Compound; Symmetry; System; experiment; Theory; Remark; Calculated band-gap energy [eV]
tetragonal Pt5GeP; P4/mmm; -; -; HSEsol; -; 0.00
VCoSi; Pnma; -; -; HSE06; -; 0.00
orthorhombic perovskite magnesium titanate; Pnma; -; MgTiO3 (R-3): band gap = 3.7 eV (298 K); HSE06; -; 4.04
tetragonal Ag4Au5 (100); I4/mmm; film thickness 4.3 Å; -; HSE06; -; 0.00
trigonal VHf2CN2 (11-20); P3m1; film thickness 4.7 Å; -; HSE06; -; 0.00
orthorhombic Ag3AuLa3; Imm2; -; -; PBEsol; -; 0.00
SrZnO2; Pnma; (100) surface, 5.8 Å film; SrZnO2 (Pnma): band gap = 3.95 eV (nanostructure, optical absorption edge); HSE06; doubtful: the cells may differ in a second way, such as a distortion that only some of them made, so their differences needn't come from the stated change; 2.98
tetragonal InZnAu4Sr (100); I-4m2; film thickness 7.1 Å; -; HISS; -; 0.00
LaNbO4; P2/c; (010) surface, 17.0 Å film; bulk LaNbO4 (monoclinic fergusonite, C2/c): band gap = 4.35 eV (powder, UV-vis diffuse reflectance); PBEsol; -; 3.28
monoclinic In3BiTe6; P2_1/m; atomically thin sheet, 1 ML; -; LDA; doubtful: the gap is so narrow that the bands may be crossed or inverted; 0.12
cubic thallium astatide (001); Fm-3m; film thickness 7.0 Å; -; HSE06; doubtful: the k-points may have missed a band edge, or a crossing of bands; 2.93
Mn3B4; Immm; -; band gap = 0 eV (metallic, no gap); N12; -; 0.00
Sr2Ca4La; P3m1; (11-20) surface, 9.7 Å film; -; PBEsol; -; 0.00
tetragonal copper indium diselenide; I-42m; -; CuInSe2 (phase not stated): band gap = 1.04 eV (direct, p-type); MS2; -; 1.31
BaY2NiO5; Immm; -; band gap = 2.3 eV (photoemission and inverse photoemission); HSE06; not the ground state; 3.00
GeC; P42/mnm; -; -; HSE06; -; 3.05